First-principles data

Calculations on RhCo4Ni (space group P3m1) (+1.5% uniaxial strain along [1-100]) with DFT-PBEsol yield a volume per atom of 11.2 A^3/atom.
With PET-OMAD-S+D3(BJ) (machine-learned potential), we obtain for ordered Ga0.5Al0.5As (space group P3m1) (-1.5% biaxial strain in the (0001) plane) a volume per atom of 21.6 A^3/atom.
When unstrained Sc3CoC4 (Immm) is measured, the volume is 11.11 Å³/atom (293 K, diffraction). With PET-OMat-S (machine-learned potential), we obtain for Sc3CoC4 (space group Immm) (-2% uniaxial strain along [100]) a volume per atom of 11.0 A^3/atom.
Calculations on 2H-gallium antimonide (-1.2% uniaxial strain along [11-20]) with SevenNet-l3i5 (machine-learned potential) yield a volume per atom of 29.6 A^3/atom.
With DFT-PBEsol, we obtain for ordered Si0.5Sn0.5 (space group Pmm2) a volume per atom of 26.7 A^3/atom.
With MACE-MPA-0 (machine-learned potential), we obtain for Ru3IrO8 (space group Cmmm) (-2% biaxial strain in the (010) plane) a volume per atom of 10.7 A^3/atom.
With MACE-MPA-0 (machine-learned potential), we obtain for CuInSSe (space group Pmm2) (-2.25% uniaxial strain along [100]) a volume per atom of 23.4 A^3/atom.
With rigid-ion Morse (force field), we obtain for ordered Sn0.25Si0.75O2 (space group C2) a volume per atom of 14.8 A^3/atom.